| Formula | Functional | Theoretical bandgap [eV] | lab value |
|---|---|---|---|
| sylvanite (AgAuTe<sub>4</sub>) | HSE06 | 0.00 | band gap = 0 eV (metallic, no gap) |